Calculated properties

CaBe2(PO4)2 (P21/c), gap: G0W0 | the Bethe-Salpeter equation (on r2SCAN's bands) | lowest singlet exciton binding energy from the Bethe–Salpeter equation: 0.947 eV | E(first non-dark singlet) − E(S_1): 156 meV | ΔE_ST: 69.3 meV
B2 MgPd | r2SCAN meta-GGA | volume per atom: 15.7 Å^3/atom [experiment: volume = 15.78 Å³/atom (diffraction)]
KLaSiS4 (P21) | r2SCAN meta-GGA | volume per atom: 26.3 Å^3/atom
intermetallic LuScIr2 (Fm-3m) | phonons alone in r2SCAN, at 300 K | electron mean free path λ at 300 K (r2SCAN): 78.6 nm
intermetallic CsAuZn2 (R3m) | r2SCAN+rVV10 | magnetic moment: 0.00 μB/atom
rutile hafnium(IV) oxide (P42/mnm) | r2SCAN meta-GGA | ΔE_f: -3.76 eV/atom [experiment: HfO2 (phase not stated): formation enthalpy = -1146 kJ/mol]
cesium bismuth rhenium oxide Cs2BiReO6 (C2/c) | r2SCAN meta-GGA | D_calc: 5.01 g cm⁻³ | decomposition energy (negative if stable): 61 meV/atom | cohesion energy: 4.59 eV/atom
potassium sodium gallium phosphide K2NaGaP2 (Ibam) | r2SCAN+rVV10 with independent particles and r2SCAN+rVV10's gap, where absorption reaches 1 per μm (remark: by direct transitions alone, 0.25 eV above the indirect gap) | threshold energy hν for an absorption coefficient of 1 per micron: 2.07 eV
Ta2CTe2 (P-3m1) | r2SCAN+rVV10 | ΔE_f: -0.56 eV/atom
niobium nickel boride NbNiB2 (Pnma) | r2SCAN meta-GGA | ΔE_f: -0.67 eV/atom
Ag2BrCl (Amm2) | r2SCAN meta-GGA | largest principal effective mass of holes: 5.78 m_e | splitting between the top two valence bands at the VBM: 0.25 eV | minimum energy separation to the next conduction band for states near the CBM: 2.35 eV | minimum VB1–VB2 splitting over states near the VBM: 0.21 eV
GeSiCl (P-3m1) | r2SCAN+rVV10, averaged at 300 K | average hole effective mass: 0.54 m_e
indium gallium telluride InGaTe2 (R3m) | HSE06+D3 | calculated bandgap: 0.58 eV
potassium lithium selenide KLi3Se2 (C2/m) | DFT (PBEsol) | volume per atom: 21.8 Å^3/atom
CrSeS (C2/m) | r2SCAN+rVV10, averaged at 300 K | average hole effective mass: 0.57 m_e
cadmium hydroxide chloride (P63mc) | r2SCAN+rVV10 | magnetic moment: 0.00 μB/atom
intermetallic ReAl4 (Im-3m) | r2SCAN meta-GGA | magnetic moment: 0.00 μB/atom
TlAlSiTe4 (I222), element: Tl | PET-MAD, harmonic (on a structure that the potential relaxed and DFT didn't) | frequency of the softest zone-centre optic mode with a machine-learning interatomic potential (negative when imaginary): 16 cm-1 | highest zone-centre mode wavenumber from an ML force field neglecting LO/TO splitting: 375 cm-1 | lowest phonon frequency at cell-doubling wavevectors from a machine-learning potential (negative if imaginary): 18 cm-1 | MLIP minimum phonon frequency ω_min (negative if imaginary, otherwise 0): 0 cm-1 | highest phonon wavenumber calculated with a machine-learning force field: 384 cm-1 | MLIP-predicted mean phonon wavenumber: 142 cm-1
MoO2(TeO3) (P21) | HSE06 hybrid DFT | calculated bandgap: 3.73 eV
InTiTaO6 (P21/c) | AMSET (r2SCAN's bands fitted to HSE06's, with spin-orbit coupling) | AMSET-calculated hole mobility μ_h at 300 K: 8 cm2/V·s | thermoelectric power from AMSET for 10¹⁹ holes/cm³ at 300 K: 516 uV/K | σ (p = 10¹⁹ cm⁻³, 300 K, AMSET): 9 S/cm | μ_h (AMSET, 300 K, second-best axis): 5 cm2/V·s | hole mobility at p = 10¹⁹ cm⁻³ and 300 K (AMSET): 6 cm2/V·s | hole POP scattering rate at 300 K (undoped crystal): 42.5 per ps
Hg2BrCl (Pnma) | r2SCAN meta-GGA | volume per atom: 30.0 Å^3/atom
LaRhGa3 (Cmcm) | r2SCAN meta-GGA | volume per atom: 19.4 Å^3/atom
mercury(I) tungstate (C2/c) | r2SCAN+rVV10 | ΔE_f: -1.51 eV/atom [experiment: Hg2WO4 (phase not stated): formation enthalpy = -958 kJ/mol (298 K)]
MnSbS2Br (C2/m) | r2SCAN+rVV10 | electron band mass: 0.52 m_e